DFT results

Compound  Functional  Band gap calculated with the GLLB-SC functional [eV]  observed
cubic potassium tantalum oxide  GLLB-SC  4.44  band gap = 3.5 eV (powder, diffuse reflectance)